DFT results

We ran PBEsol on the (001) surface plane of Ti₄Pd (I4/mmm, No. 139) (8.5 Å film) and found that its specific surface energy is 1.8 J/m2.
We ran r2SCAN on TaTiCoRu₅ (Pm, No. 6) and found that its average distance from Co to its 12 nearest neighbors is 2.682 Å and its average distance from Ru to its 12 nearest neighbors is 2.702 Å.
When Hf2Zr3Sb3 (P63/mcm) is calculated with OFR2, the D(E) averaged from about 0.4 eV below to about 0.4 eV above E_F is 0.834 states/eV per atom.
When Cs3RbF8 (Immm) is calculated with r2SCAN, the calculated energy gap is 0.0 eV.
When a freestanding sheet of InSbTe₃ (Pnma, No. 62) (3 layers) is calculated with HISS, the valence band maximum below the vacuum level is 5.4 eV.
We ran SCAN0 on a Sb substitutional on Bi in bismuth metasilicate (Bi₂SiO₅) (Cmc2₁, No. 36) (1 in 8) and found that its calculated max. energy gap near E_F is 4.706 eV and its calculated E_gap (HOMO-LUMO) is 4.706 eV.
We ran MACE-MPA-0 (machine-learned potential) on Sr2Rh3Sb4 (Fmmm) and found that its bulk elastic modulus is 44 GPa.
We ran HSE12 on SrMnGe (P4/nmm, No. 129) and found that its D(E) averaged from about 0.2 eV below to about 0.2 eV above E_F is 0.303 states/eV per atom, its degree of spin polarisation around E_F is -9.33 % and its largest atomic spin magnetic moment is 4.073 Bohr magnetons. Measurements on SrMnGe (P4/nmm) find an ordered moment of 3.29 μB (powder, for Mn, neutron diffraction).
We ran AM05 on the (11-20) surface plane of Ag₅Cu₂ (R-3m, No. 166) (5.6 Å film) and found that its D(E) averaged from about 0.2 eV below to about 0.2 eV above E_F is 0.344 states/eV per atom.
When the (11-20) surface plane of Ba₂Au₃ (R-3m, No. 166) (11.9 Å film) is calculated with r2SCAN, the electron work function is 2.8 eV.
We ran r2SCAN on the (10-10) surface plane of TaWGe (P-62m, No. 189) (12.2 Å film) and found that its calculated energy gap is 0.0 eV.
We ran r2SCAN+rVV10 on a Co substitutional on Ni in PdNiF₆ (R-3, No. 148) (1 in 4) and found that its total spin magnetic moment of the cell is 9 Bohr magnetons and its largest atomic spin magnetic moment is 2.750 Bohr magnetons.
We ran r2SCAN on Co₂Rh₄Ni₅ (P-1, No. 2) (remark: doubtful) and found that its mixing energy relative to Rh₆Ni₅ and Co₆Ni₅ in the P-1 structure is -1.267 meV atom⁻¹.
We ran PBEsol on Ru₂RhCo₅ (P3m1, No. 156) (remark: doubtful) and found that its D(E) averaged from about 0.4 eV below to about 0.4 eV above E_F is 1.129 states/eV per atom, its degree of spin polarisation around E_F is -11.02 % and its largest atomic spin magnetic moment is 1.774 Bohr magnetons.
When the (100) surface plane of VZnGa₂ (I-4m2, No. 119) (5.4 Å film) is calculated with LDA (remark: doubtful: it includes the strain energy of another functional's geometry), the specific surface energy is 2.2 J/m2.
When a Sn substitutional on Sb (site 5 of 5) in Ga₇As₂Sb₅ (Cm, No. 8) (1 in 15) is calculated with r2SCAN+SOC (remark: doubtful: it includes the strain energy of another functional's geometry), the energy of substitution is 0.8 eV.